## hexagonal WC [P-6m2]
CHGNet 0.3.0 (machine-learned potential) results
bulk modulus: 225 GPa
lab value: bulk modulus = 384 GPa (multi-anvil XRD equation of state)

## Fe3CoPtNi [P3m1], -0.75% biaxial strain in the (0001) plane
PBEsol results
computed band gap: 0.00 eV

## AgH8Li3N4 [I-4]
PET-OMAD-S (machine-learned potential) results
lowest optical phonon at the zone centre (negative if imaginary): 54.46 cm⁻¹

## Se (elemental selenium) [C2/m]
PBE+D3(BJ) results
energy relative to the P3121 structure: 98.58 meV/atom